## SbAs2Te3I3 (C2/m)
HSE06 results
computed Eg^dir: 1.22 eV

## Sr2MnO4 (I4/mmm)
PBE results
V/N: 13 Å³/atom
experiment: volume = 12.80 Å³/atom (diffraction)

## Na3NiO4 (Pmn21)
r2SCAN results
E_form: -1.1 eV atom⁻¹

## CsAg (Pm-3m)
r2SCAN results
E_form: 0.1 eV atom⁻¹

## CrMoF6 (P321)
r²SCAN+U results
magnetization M: 0.0 μ_B/atom

## CoF4 (Cmc21)
r2SCAN results
computed band-gap energy: 2.0 eV

## demicheleite-(Cl) (bismuth sulfochloride) (Pnma)
r²SCAN+D4 results
magnetization M: 0.0 μ_B/atom

## AgFe3O6 (C2/m)
r²SCAN+U results
V/N: 13 Å³/atom

## Sc4ZnGa (P4mm)
r2SCAN results
E_form: -0.3 eV atom⁻¹

## SrHf(BO3)2 (R-3)
r2SCAN results
V/N: 12 Å³/atom

## TlHgF3 (Cmcm)
r2SCAN results
magnetization M: 0.0 μ_B/atom

## strontium digermanide (SrGe2) (P-3m1)
r2SCAN results
ρ: 5.08 g/cm³
energy relative to competing phases: -47 meV atom⁻¹
DOS at EF: 0.09 per eV per atom

## CsMn2F6 (Fd-3m)
PBE results
ρ: 3.85 g/cm³
energy relative to competing phases: -29 meV atom⁻¹
energy of cohesion: 4.29 eV atom⁻¹
DOS at EF: 0.20 per eV per atom

## InAlO3 (R3m)
r2SCAN results
V/N: 11 Å³/atom

## LiMn2ScO4 (Cmmm)
r²SCAN+U results
ρ: 4.41 g/cm³
energy relative to competing phases: 33 meV atom⁻¹

## LiBH4 (Pmn21)
DD-RSH-CAM results
computed lowest direct band-to-band transition energy minus band gap in DD-RSH-CAM: 0.40 eV

## La2Co5 (R-3m)
r2SCAN results
V/N: 19 Å³/atom

## CsBiFe2O5 (Pmc21)
r²SCAN+U results
maximum magnetic moment on an individual atom: 3.68 μB
magnetic polarization J: 0.00 T
energetic preference for ferromagnetism over the lowest-lying alternative ordering: -263 meV per magnetic atom

## Ba2NiRhO6 (Fm-3m)
r²SCAN+U results
ρ: 6.84 g/cm³
energy relative to competing phases: 19 meV atom⁻¹

## FePdF5 (C2/c)
r²SCAN+U results
magnetization M: 0.0 μ_B/atom

## LiZnAl4As5 (I-4)
HSE06 results
computed Eg^dir: 2.44 eV

## PbAu2Br4 (P-1)
r²SCAN+rVV10 results
E_form: -0.5 eV atom⁻¹

## TaW2Mo3P2 (I222)
r2SCAN results
V/N: 15 Å³/atom

## Hg5W3S6 (P31m)
r²SCAN+rVV10 results
magnetization M: 0.0 μ_B/atom